Calculated properties

NiSO4·H2O (space group C2/c) was studied in DFT-PBE, where its E_form equals -1.11 eV/atom.

Experimentally, Ni2SiO4 (Fd-3m) has a formation enthalpy of -1390 kJ/mol (powder, 298.15 K). Within BLYP, Ni2SiO4 (space group Fd-3m) is found to have an E_form of -1.58 eV/atom.

Experiment gives GdRh (Pm-3m) a formation enthalpy of -140 kJ/mol (298 K, high temperature calorimetry). GdRh (space group Pm-3m) was studied in DFT-r2SCAN, where its E_form equals -0.78 eV/atom.

Experimentally, V3Ge (Pm-3n) has a formation enthalpy of -141.2 kJ/mol (cubic, 298 K). Within DFT-r2SCAN, A15 V3Ge (space group Pm-3n) is found to have an E_form of -0.39 eV/atom.

Within r2SCAN+rVV10, LiNiPO4 (space group Pnma) is found to have an E_form of -2.21 eV/atom.

Measurements on SrMoO4 (I41/a) find a formation enthalpy of -370 kcal/mol, or -2.67 eV/atom (298 K). Within HSE06+D3, scheelite-type SrMoO4 (space group I41/a) is found to have an E_form of -2.58 eV/atom.

Within PBE+D3, orthorhombic SnGa2GeS6 (space group Fdd2) (remark: D3 may have made this false; it relaxed far from the starting structure) is found to have an E_form of -0.53 eV/atom.

trigonal SrBi2O6 (strontium bismuth oxide) (space group P-31m) was studied in optB88-vdW, where its E_form equals -1.54 eV/atom.

Within DFT-PBEsol, orthorhombic cesium lead bromide (space group Pnma) is found to have an E_form of -1.29 eV/atom.

K2CuNbS4 (space group Fddd) was studied in optB88-vdW, where its E_form equals -1.17 eV/atom.

Rb2Cu2TiS4 (space group P42/mcm) was studied in DFT-PBE, where its E_form equals -1.07 eV/atom.

In experiments on CaNb2O6 (Pbcn), the formation enthalpy is -2675.2 kJ/mol, or -3.0807 eV/atom (298 K). Within vdW-DF3-opt2, columbite calcium metaniobate is found to have an E_form of -3.08 eV/atom.